Computed values

* triclinic YCdRbBr$_5$Cl in P1, +2% uniaxial deformation along [001], cell otherwise fixed: HSE06+BSE E$_b$ (lowest direct exciton) 1.002 eV, lowest dipole-allowed exciton energy 3.657 eV, n at 589 nm including e–h interaction 1.937
* Mg3HgO4 in P-6m2: HSE density 5.407 g/cm3, mean nearest-neighbour (NN) spacing 2.061 angstrom, cell parameter a 3.630 angstrom, lattice constant c 9.081 angstrom, mean distance d$_{avg}$ of the 5 nearest atoms from the Hg site 2.260 angstrom
* cubic HfTi$_3$C$_4$ (hafnium titanium carbide) in Pm-3m: WC electronic density of states near the Fermi level (within about 0.2 eV) 0.146 states/eV per atom
* orthorhombic CaScZn$_4$ intermetallic in Pmmm, (001) plane strained biaxially by -1%: r2SCAN+D3(BJ) V/N 18 Å³/atom
* orthorhombic chromium ditelluride in Cmcm: DFT-LDA largest single-site spin moment (m$_{max}$) 1.953 μ_B
* monoclinic wolframite-type CuWO4 in P2/c, +1% biaxial strain in the (010) plane: DFT-LDA (remark: not the ground state) electronic density of states near the Fermi level (within about 0.4 eV) 0.307 states/eV per atom, spin polarization around the Fermi energy -16.88 %, largest single-site spin moment (m$_{max}$) 0.490 μ_B; vs lab value: unstrained CuWO4 (P-1): ordered moment = 0.67 μB (for Cu)
* Föppl-structure lithium peroxide, (0001) plane strained biaxially by -0.8%: DFT-LDA V/N 8 Å³/atom; vs lab value: unstrained LiO (P63/mmc): volume = 8.47 Å³/atom (diffraction)
* monoclinic YHTeSe in Pm: r²SCAN (remark: doubtful: it includes the strain energy of another functional's geometry) formation energy from the elements -1.2 eV atom⁻¹
* ScRh₂CuB in P4/mmm: MS0 (remark: doubtful: the cell isn't fully relaxed) formation energy from the elements -0.6 eV atom⁻¹
* tetragonal AgCuGa$_4$ intermetallic in P4/mmm: WC (remark: doubtful: it includes the strain energy of another functional's geometry) formation energy from the elements -0.1 eV atom⁻¹
* orthorhombic NbW intermetallic in Cmmm: DFT-LDA electronic density of states near the Fermi level (within about 0.2 eV) 0.563 states/eV per atom, ⟨v$_F$⟩ 8.223 10⁵ m/s
* Ba4BiAsO8 in Cmmm: r²SCAN (remark: without LO-TO splitting) highest-frequency Γ mode without LO–TO splitting 667 cm⁻¹